At the GGA-PBE level, P<sub>Se</sub> (3-fold site) in Ir<sub>3</sub>Te<sub>4</sub>Se<sub>4</sub> (#2) (1 in 12) shows a density of states N(E) averaged over approximately E<sub>F</sub> ± 0.4 eV of 0.355 states/eV per atom. According to GGA-PBEsol, Bi<sub>Mn</sub> in Cr<sub>2</sub>MnO<sub>4</sub> (#141) (1 in 4) (remark: doubtful) has a substitution energy E<sub>sub</sub> of 3.14 eV. At the PBE+D3(BJ) level, a freestanding sheet of rhombohedral moly disulfide (3 layers) shows an electron band mass of 0.74 m_0. According to SevenNet-l3i5 (machine-learned potential), HfZrTi<sub>2</sub>N<sub>4</sub> (#139) has a ΔE<sub>f</sub> of -1.71 eV atom⁻¹. At the PW91 level, the (0 0 1) face of tetragonal barium dioxide (6.9 Å film) shows an E<sub>vac</sub> − E<sub>VBM</sub> of 4.19 eV. At the GGA-PBEsol level, a freestanding sheet of Bi<sub>3</sub>Sb<sub>3</sub>Se<sub>3</sub>Te<sub>2</sub>S<sub>4</sub> shows a calculated band gap E<sub>g</sub> of 0.68 eV. At the r²SCAN+rVV10 level, L12 NiPt3 (Pm-3m) (remark: doubtful: the average over energy may be far from the value at the Fermi level itself, and can even change the other way) shows a density of states N(E) averaged over approximately E<sub>F</sub> ± 0.4 eV of 1.194 states/eV per atom. At the GGA-PBE level, WPb<sub>2</sub> (#180) shows a unit cell dimension a of 5.577 angstrom, a cell length c of 7.621 angstrom, a mass density of 14.52 g/cm3, an average nearest-neighbour interatomic distance of 2.994 angstrom and a shortest interatomic distance of 2.994 angstrom. At the GGA-PBE level, the (1 1 0) face of TiTaC (#74) (8.7 Å film) shows a work function of 4.02 eV. According to GGA-PBE, Zr<sub>3</sub>TeS<sub>2</sub> (#155) has a cell volume per atom of 20.2 A^3/atom. According to B3LYP, I<sub>Te</sub> (6-fold site) in a sheet of SnBi<sub>2</sub>Te<sub>4</sub> (6.25% I) has a work function of 3.81 eV. Experiment gives CaMg2Bi2 (P-3m1) a = 4.724, c = 7.651 Å (173 K, diffraction). At the GGA-PBEsol level, CaMg<sub>2</sub>Bi<sub>2</sub> (#164) shows a unit cell dimension a of 4.732 angstrom and a cell length c of 7.593 angstrom.